First-principles data

| Crystal | Space group | System | Theory | Remark | Result | experiment |
|---|---|---|---|---|---|---|
| NaLi2BiBr6 | R-3 | - | HISS+SOC | - | calculated minimum direct energy gap 3.614 eV | - |
| K3PS4 | I-43m | - | SOGGA11-X | - | calculated minimum direct energy gap 5.827 eV | - |
| cubic Rb2KGaF6 | - | - | HSE06 | - | calculated minimum direct energy gap 8.267 eV | - |
| Pb2Cd2S3Te | Pm | uniaxial [010] strain of +4.5% | HISS | - | calculated minimum direct energy gap 2.451 eV; strain-induced change in total energy 6.848 meV per atom; applied uniaxial stress (σ > 0 for tension) 1.596 GPa | - |
| Be2HgSSe2 | Cmc21 | - | vdW-DF3-opt2 | - | calculated minimum direct energy gap 1.762 eV | - |
| MoO3 | P63 | +2.4% isotropic strain within the (10-10) plane | HSE06 | - | calculated minimum direct energy gap 3.841 eV | MoO3 (orthorhombic alpha-MoO3, Pnma): smallest direct gap 3.2 eV (nanostructure, diffuse reflectance spectroscopy) |
| BeS | P-3m1 | - | HSE06+D3(BJ) | - | calculated minimum direct energy gap 5.781 eV | - |
| SeF4 | P21 | P = 0.5 GPa | rVV10 | - | calculated minimum direct energy gap 4.436 eV | - |
| RaSrBr4 | R-3m | +3% biaxial strain in the (0001) plane | M08-SO | - | calculated minimum direct energy gap 6.587 eV | - |
| YSc2InN4 | Pmmm | - | HSEsol | - | calculated minimum direct energy gap 1.724 eV | - |
| TiZr3SSe7 | P3m1 | +0.5% isotropic strain within the (0001) plane | HISS+SOC | - | calculated minimum direct energy gap 1.101 eV | - |
| AgIn3Sb2Te2 | P-4m2 | - | HSE06 | - | calculated minimum direct energy gap 0.439 eV | - |
| In4Ga2P3As3 | P3m1 | at 1 GPa | HSE06 | - | calculated minimum direct energy gap 0.845 eV | - |
| BaSn3Te4 | Cmmm | same cell size and shape as BaPb3Te4 | r²SCAN | - | calculated minimum direct energy gap 0.665 eV | - |
| CuVO3 | Cmcm | - | HISS | doubtful | calculated minimum direct energy gap 2.027 eV | - |
| MgHg3SSe2Te | Cm | +2.4% isotropic strain within the (100) plane | PBEsol0 | - | calculated minimum direct energy gap 1.125 eV | - |
| ZnO | I4cm | - | DD-r2SCANH | - | calculated minimum direct energy gap 3.231 eV | ZnO (wurtzite, P63mc): band gap 3.37 eV |
| Cd2Al2Se5 | P-3m1 | same cell size and shape as Mg2Al2Se5 | rVV10 | - | calculated minimum direct energy gap 0.272 eV | - |
| Ca2NBr | R3m | - | HSE06 | - | calculated minimum direct energy gap 3.611 eV | - |
| Cd3ZnTe4 | Amm2 | uniaxial [100] strain of -1.5% | PBE0-1/3 | - | calculated minimum direct energy gap 2.707 eV; strain-induced change in total energy 1.119 meV per atom; applied uniaxial stress (σ > 0 for tension) -0.718 GPa | - |
| AgMn2InTe4 | I-42m | -1.5% isotropic strain within the (001) plane | DD-RSH-CAM | - | calculated minimum direct energy gap 2.117 eV; largest on-site spin moment 4.717 μ_B | - |
| Mg3HgO4 | P-43m | - | MS2 | - | calculated minimum direct energy gap 1.461 eV | - |
| P | Amm2 | -1% isotropic strain within the (001) plane | HSE06+D3(BJ) | - | calculated minimum direct energy gap 1.736 eV | unstrained P (black phosphorus, Cmce): band gap 0.3 eV (direct) |
| GaAl4PSb4 | R3m | +1% isotropic strain within the (0001) plane | HSEsol | - | calculated minimum direct energy gap 0.707 eV | - |